Calculated properties

r²SCAN+SOC run on monoclinic Ta6C5 (C2/m), -1% isotropic strain within the (001) plane finished: density of states within about 0.4 eV of the Fermi level = 0.308 states/eV per atom, energy relative to the unstrained cell = 4.089 meV/atom, mean in-plane stress, positive in tension = -5.545 GPa
r²SCAN run on CaMg6In2 (P4/mmm) finished: density of states within about 0.2 eV of the Fermi level = 0.385 states/eV per atom
HSE run on NiWO4 (P2/c), +3% biaxial strain in the (100) plane, other dimensions held (remark: not the ground state) finished: largest spin moment on one atom = 1.779 μB, energy relative to the unstrained cell = 22.73 meV/atom, mean in-plane stress, positive in tension = 10.68 GPa [experimental value: unstrained NiWO4 (P2/c): ordered moment = 2.25 μB (single crystal, for Ni, single-crystal neutron diffraction)]
PET-OMAD-S (machine-learned potential) run on rhombohedral Zn7SeTe6 (R3m) finished: formation energy = -0.43 eV/atom
r²SCAN run on monoclinic AuAgS4 (P2/c) finished: mean distance from the S site to its first shell of neighbours = 2.471 Å
rVV10 run on monoclinic SrBi2O4 (C2/m), +0.75% isotropic strain within the (100) plane finished: lowest optical phonon at the zone centre (negative if imaginary) = 36.87 cm⁻¹
PET-MAD-S 1.6 (machine-learned potential) run on rhombohedral SiGe3 (R3m) finished: formation energy = 0.01 eV/atom
HSE run on rhombohedral Pb7STe6 (R-3m) finished: calculated smallest direct gap = 1.061 eV
HSE run on tetragonal Sc3Ni2Hg (P4/mmm) (remark: without LO-TO splitting) finished: highest zone-center phonon = 261 cm-1
DFT-LDA run on rhombohedral Mg4Rh3Ni (R-3m) finished: formation energy = -0.37 eV/atom
HSE run on monoclinic TiNbTa4C6 (C2/m) finished: formation energy = -0.82 eV/atom
r²SCAN run on Cs2SrF4 (I4/mmm), -1% biaxial strain in the (001) plane finished: energy relative to the unstrained cell = 1.151 meV/atom, mean in-plane stress, positive in tension = -0.790 GPa
HSE run on monoclinic Ge4SeS3 (Pm) (remark: doubtful: it includes the strain energy of another functional's geometry) finished: energy of mixing from GeSe and GeS in the Pnma structure = 4.888 meV/atom
GGA-PBEsol run on Cs3RbAu2P2 (Pm), +3% biaxial strain in the (001) plane, other dimensions held (remark: doubtful) finished: mean electronic relative permittivity = 7.128, long-wavelength refractive index (mean over directions) = 2.670
r²SCAN run on AgCuCdSnSe4 (I-4) finished: volume = 26.2 Å³/atom
r²SCAN run on orthorhombic ScAl3N4 (Amm2), under 8 GPa pressure finished: longest distance from N to its first shell of neighbours = 2.037 Å, change in volume = -3.854 %
PET-OMAD-S+D3(BJ) (machine-learned potential) run on CuAu-ordered CuGaS2 finished: formation energy = -0.66 eV/atom
r²SCAN+D3(BJ) run on In2Se5S (P1) (remark: without LO-TO splitting) finished: highest zone-center phonon = 298 cm-1
HSE12s run on fluorite-type PtAl2, uniaxial strain ∥ [001]: -3.6%, transverse dimensions constant (remark: without LO-TO splitting) finished: highest zone-center phonon = 341 cm-1
HSE06+BSE run on wurtzite BeTe (P63mc), +1.2% isotropic strain within the (0001) plane finished: refractive index at 589 nm with excitons = 2.956 [experimental value: unstrained BeTe (F-43m): refractive index = 2.65 (at 589 nm)]
HSE run on orthorhombic Li2PbGeSe2S2 (Fmm2) (remark: without LO-TO splitting) finished: highest zone-center phonon = 394 cm-1
GGA-PBEsol run on rhombohedral AuGaO2 (R-3m) finished: formation energy = -1.22 eV/atom
r²SCAN run on orthorhombic HfO2 (Pmn21), shear strain of +1.12% between the [100] and [010] directions finished: static dielectric constant = 20.5 [experimental value: unstrained HfO2 (phase not stated): static permittivity = 25 (298 K)]
MACE-MPA-0 (machine-learned potential) run on hexagonal TiSiC2 (P63mc) finished: lowest optical phonon at the zone centre (negative if imaginary) = 116.2 cm⁻¹